Computed values

In the lab, Li3BN2 (P42/mnm) shows a formation enthalpy of -534 kJ/mol (give or take 0.029). When alpha-Li3BN2 is calculated with DFT-PBE, the formation energy per atom is -0.84 eV atom⁻¹.
We ran DFT-r2SCAN on trigonal PtGa2Te4 [#164] and found that its net magnetization is 0.00 Bohr magnetons per atom.
We ran DFT-r2SCAN on LuCoGa5 [P4/mmm] and found that its formation energy per atom is -0.43 eV atom⁻¹.
When cubic ScPtAuIn [#216] is calculated with DFT-PBE, the bulk elastic modulus is 122 GPa.
When orthorhombic NaMnO4 [#74] is calculated with DFT-r2SCAN, the density is 2.75 g/cc and the E_coh is 4.08 eV atom⁻¹.
In the lab, Sr2BN2Cl (Pnma) shows a volume of 19.87 Å³/atom (diffraction). We ran r2SCAN+rVV10 on Sr2BN2Cl [Pnma] and found that its atomic volume is 19.7 Å³/atom.
When rhombohedral NaLaNiRuO6 [#146] is calculated with r2SCAN+U (remark: the magnetic order is undecided), the net magnetization is 0.00 Bohr magnetons per atom.
When tetragonal BaAl2Se4 [#125] is calculated with HSEsol, the formation energy per atom is -1.50 eV atom⁻¹.
When monoclinic CoMnSi2N4 [#7] is calculated with DFT-r2SCAN, the density is 4.51 g/cc, the decomposition energy (negative if stable) is 25 meV atom⁻¹ and the E_coh is 5.43 eV atom⁻¹.
We ran DFT-r2SCAN on CsIrO4 [I41/amd] and found that its density is 5.20 g/cc, its decomposition energy (negative if stable) is 128 meV atom⁻¹ and its E_coh is 4.08 eV atom⁻¹.
When orthorhombic GdWB2 [#59] is calculated with DFT-r2SCAN, the density is 10.59 g/cc, the E_coh is 6.53 eV atom⁻¹ and the Fermi-level density of states is 0.33 per eV per atom.
When NaHfTaWO8 [I-4] is calculated with DFT-r2SCAN, the formation energy per atom is -2.86 eV atom⁻¹.
When Cs2KBiF6 [I4/m] is calculated with DFT-HSE06, the calculated smallest direct gap is 6.52 eV.
We ran DFT-r2SCAN on orthorhombic TaZnAl [#63] and found that its net magnetization is 0.00 Bohr magnetons per atom.
We ran r2SCAN+rVV10 on hexagonal Sr3La2I6Br6 [#175] and found that its atomic volume is 60.8 Å³/atom.
When KBa4PbGe2 [I4/mcm] is calculated with DFT-r2SCAN, the maximum local magnetic moment is 0.08 Bohr magnetons, the magnetisation μ_0M is 0.04 T, the absolute DOS spin polarization at E_F is 91 % and the lowest energy among non-FM spin configurations, referenced to FM is 14 meV per magnetic atom.
We ran DFT-r2SCAN on cristobalite-type BAsO4 [I-4] and found that its net magnetization is 0.00 Bohr magnetons per atom.
In the lab, Sr2VO4 (I4/mmm) shows a band gap of 0.2 eV (film, optical conductivity). When layered perovskite Sr2VO4 (bands: r2scan, kelvin: 600) is calculated with r2SCAN+DMFT on the frontier bands at 600 K, paramagnetic, the paramagnetic DMFT energy gap in a low-energy model of the frontier bands is 1.5 eV, the single-axis long-lived local moment of the paramagnetic phase with the frontier bands treated in DMFT is 1 Bohr magnetons and the single-axis instantaneous local moment (frontier-band DMFT) is 0.99 Bohr magnetons.
We ran r2SCAN+rVV10 on rhombohedral Sr3BiO3I3 [#148] and found that its density is 3.98 g/cc, its decomposition energy (negative if stable) is 246 meV atom⁻¹ and its E_coh is 4.13 eV atom⁻¹.
We ran r2SCAN+D4 on monoclinic (P4S3)(NH3) [#11] and found that its net magnetization is 0.00 Bohr magnetons per atom.
We ran DFT-r2SCAN on trigonal Mg3Au [#165] and found that its density is 5.63 g/cc, its decomposition energy (negative if stable) is -37 meV atom⁻¹, its E_coh is 2.57 eV atom⁻¹ and its Fermi-level density of states is 0.28 per eV per atom.
We ran DFT-r2SCAN on monoclinic Li2PdO3 [#12] and found that its atomic volume is 9.0 Å³/atom.
When monoclinic Tb4Ni5Ga3 [#6] is calculated with DFT-PBE, the atomic volume is 17.8 Å³/atom.
When hexagonal Li2Ir [#194] is calculated with DFT-r2SCAN, the formation energy per atom is -0.15 eV atom⁻¹.
We ran r2SCAN+rVV10 on tetragonal Na3VS4 [#114] and found that its atomic volume is 21.4 Å³/atom.
When monoclinic Tl2HgO2 [#14] is calculated with rev-vdW-DF2, the atomic volume is 22.9 Å³/atom.
We ran r2SCAN+rVV10 on orthorhombic La2SnS5 [#55] and found that its formation energy per atom is -1.82 eV atom⁻¹.
When tetragonal AgYTe2 [#113] is calculated with DFT-HSE06, the calculated smallest direct gap is 1.49 eV.
We ran r2SCAN+rVV10 on orthorhombic Na3Cd2Bi3 [#63] and found that its atomic volume is 29.9 Å³/atom.
We ran r2SCAN+U on triclinic Fe8Si3O16 [#1] and found that its formation energy per atom is -2.07 eV atom⁻¹.
We ran DFT (LDA) on monoclinic Mn2RhO6 [#12] and found that its atomic volume is 9.7 Å³/atom.
When Ta3V2B2 [Cmmm] is calculated with DFT-r2SCAN, the bulk elastic modulus is 239 GPa.